Calculations on beta-potassium borohydride with HSE06 yield a computed band-gap energy of 7.41 eV. With rev-vdW-DF2, we obtain for CrF2 (chromium(II) fluoride) (space group P21/c, no. 14) a computed band-gap energy of 1.24 eV. Calculations on rock-salt SrTe (space group Fm-3m) with r2SCANh yield a computed band-gap energy of 2.66 eV. In the lab, SrTe (Fm-3m) shows a smallest direct gap of 3.6 eV (optical spectroscopy). Calculations on Zn2MoO4(SeO3) (space group P21, no. 4) (structure relaxed at the r²SCAN level) with G₀W₀@PBE yield a computed band-gap energy of 6.06 eV. With SCAN, we obtain for K2CuIn3Se6 (space group C2/c, no. 15) a computed band-gap energy of 1.03 eV. Calculations on rock-salt VO (space group Fm-3m) (on the r2SCAN+U structure) with r2SCAN0 yield a computed band-gap energy of 4.64 eV. Calculations on 1T-zirconium diselenide (space group P-3m1, no. 164) with r2SCAN+D3 yield a computed band-gap energy of 0.60 eV. Measurements on it find a band gap of 1.18 eV. With r2SCAN0, we obtain for MgO (magnesium oxide) a computed band-gap energy of 8.11 eV. In the lab, it shows a band gap of 7.8 eV (rock-salt, approximate). With LDA, we obtain for CdMoTeO6 (space group P-421m) a computed band-gap energy of 2.93 eV. In the lab, CdMoTeO6 (P-421m) shows a band gap of 3.59 eV (tetragonal). Calculations on bismoclite (bismuth oxychloride) (using the r2SCAN-rVV10 relaxed structure) with G₀W₀@HSE06 yield a computed band-gap energy of 4.26 eV. In experiments on it, the band gap is 3.3 eV. Calculations on K2Ce(PO4)2 (space group I41/amd) (on the r2SCAN structure) with DD-r2SCANH with spin-orbit coupling yield a computed band-gap energy of 4.69 eV. When K2Ce(PO4)2 (P21/c) is measured, the band gap is 2.46 eV (optical absorption). Calculations on rock-salt yttrium nitride (space group Fm-3m, no. 225) (structure relaxed at the r²SCAN level) with QSGW with the vertex yield a computed band-gap energy of 1.57 eV. Experiment gives it a band gap of 1.5 eV. Calculations on Mg3Al2Si3O12 (space group Ia-3d) (on the r2SCAN structure) with r2SCAN0 yield a computed band-gap energy of 8.33 eV. When Mg3Al2Si3O12 (Ia-3d) is measured, the band gap is 8.7 eV (pyrope, 300 K, normal-incidence specular reflectance). With vdW-DF2, we obtain for orthorhombic cadmium stannate a computed band-gap energy of 0.19 eV. With DD-RSH-CAM, we obtain for half-Heusler DyNiSb (structure relaxed at the r²SCAN level) (remark: 4f levels left out) a computed band-gap energy of 0.20 eV. Experimentally, it has a band gap of 0.13 eV (quoted experiment). Calculations on KBiSe2 (space group R-3m, no. 166) with optB86b-vdW yield a computed band-gap energy of 1.15 eV. In experiments on KBiSe2 (R-3m), the optical gap is 1.09 eV (at room temperature, by diffuse reflectance, on a powder).